{"compound": "Fe3Hf4Rh", "space_group": "Pmmm", "method": "DFT (r2SCAN)", "net magnetic moment μ [μ_B/atom]": 0.16}
{"compound": "Fe3Ni", "space_group": "P2/m", "system": "+2% uniaxial strain along [100]", "method": "LDA (VWN)", "net magnetic moment μ [μ_B/atom]": 1.99}
{"compound": "S3SeSnV", "space_group": "Pm", "method": "EV93", "net magnetic moment μ [μ_B/atom]": 0.16}
{"compound": "FeCoNi2", "space_group": "I4/mmm", "system": "+1.2% biaxial strain in the (001) plane", "method": "AM05", "net magnetic moment μ [μ_B/atom]": 1.42}
{"compound": "La2NiO6Ti", "space_group": "R-3", "method": "DFT (r2SCAN)", "net magnetic moment μ [μ_B/atom]": 0.20}
{"compound": "Li4NiN2", "space_group": "Immm", "method": "optB86b-vdW", "remark": "not the ground state", "net magnetic moment μ [μ_B/atom]": 0.27}
{"compound": "MnCo4Ga3", "space_group": "Pmmm", "system": "+1.6% biaxial strain in the (100) plane", "method": "DFT (PBEsol)", "net magnetic moment μ [μ_B/atom]": 0.57}
{"compound": "Ga3Pd2U", "space_group": "P6/mmm", "method": "HISS", "remark": "not the ground state", "net magnetic moment μ [μ_B/atom]": 0.46}
{"compound": "diiron silicide", "space_group": "P-3m1", "system": "under uniaxial strain of +0.8% in the [0001] direction", "method": "hybrid DFT (HSE06)", "net magnetic moment μ [μ_B/atom]": 1.48}
{"compound": "L10 NiPt", "space_group": "P4/mmm", "method": "r2SCAN+SOC", "net magnetic moment μ [μ_B/atom]": 0.60, "observed": "Ni0.5Pt0.5 (alloy, Fm-3m): saturation moment per atom 0.22 μB (average moment per atom)"}
{"compound": "Eu2FH3", "space_group": "P-3m1", "method": "M06-SX", "net magnetic moment μ [μ_B/atom]": 2.33}
{"compound": "F5FeTl2", "space_group": "P4/mmm", "method": "mBEEF", "net magnetic moment μ [μ_B/atom]": 0.00}